crystal & symmetry & system & functional & remark & computed energy band gap [eV] & observed \\
\hline
CaRhGeSi$_2$ & I4mm & - & PBEsol+DMFT & - & 0.00 & - \\
BaSrSbI & R3m & - & DFT (PBEsol) & - & 0.95 & - \\
Rh2O3(II)-type In$_2$O$_3$ & - & (010) surface, 11.1 Å thick film & DFT-LDA & - & 0.27 & bulk In2O3 (Ia-3): optical gap = 3.7 eV (roughly, the onset of strong absorption, above a weak onset, at an unstated temperature) \\
ZrTiCoPd & P4mm & (110) surface, 8.3 Å thick film & HISS & - & 0.00 & - \\
MnFeB$_2$ & Amm2 & (010) surface, 4.3 Å thick film & HISS & - & 0.00 & - \\
Ba$_2$CaRuFe$_2$O$_9$ & P-3m1 & - & r2SCAN+rVV10 & - & 0.00 & - \\
KRbTiBrCl$_5$ & Imm2 & - & HSE06 hybrid DFT & - & 3.16 & - \\
Cs3Rb2I5 & C2/m & - & HSE06 hybrid DFT & - & 4.81 & - \\
Sc$_4$SbAs$_3$O$_{12}$ & R3m & - & HSE06 hybrid DFT & - & 5.37 & - \\
Zr$_2$Fe$_2$Cu & C2/c & - & DFT (PBEsol) & - & 0.00 & - \\
IrZnGa & P-62m & - & HSE06 hybrid DFT & - & 0.00 & - \\
NbW2Mo & F-43m & (110) surface, 11.2 Å film & HSE12 & - & 0.00 & - \\
FePd$_5$ & Cmmm & (010) surface, 22.9 Å thick film & DFT (PBEsol) & - & 0.00 & - \\
YWN$_3$ & Ama2 & (010) surface, 21.7 Å thick film & HSE12 & - & 2.79 & - \\
ScPd$_5$Ag$_2$ & I4/mmm & (100) surface, 9.9 Å thick film & HSE06 hybrid DFT & - & 0.00 & - \\
PbSnBeSe$_3$ & P2$_1$/m & - & WC & doubtful: the gap is so narrow that the bands may be crossed or inverted & 0.10 & - \\
WIr & P4/mmm & - & HSE06 hybrid DFT & - & 0.00 & - \\
Mg$_2$AuAg & Fm-3m & (110) surface, 18.5 Å thick film & r2SCAN+SOC & - & 0.00 & - \\
EuGa$_2$Al$_2$ & I4/mmm & - & HSE06 hybrid DFT & - & 0.00 & - \\
SrPtWO$_6$ & P312 & (11-20) surface, 10.5 Å thick film & HSE06 hybrid DFT & doubtful: a missing or small moment may come from starting with too little spin, or none & 1.68 & - \\
Ti$_5$Pd & P4/mmm & - & HSE12s & - & 0.00 & - \\
Pb$_4$Ge$_2$TeSe$_5$ & C2/m & - & HSE06 hybrid DFT & - & 0.51 & - \\
WPt2Cu & Cmmm & - & DFT (PBEsol) & - & 0.00 & - \\
U$_2$Ru$_2$Sn & P4/mbm & - & HSE06 hybrid DFT & - & 0.00 & - \\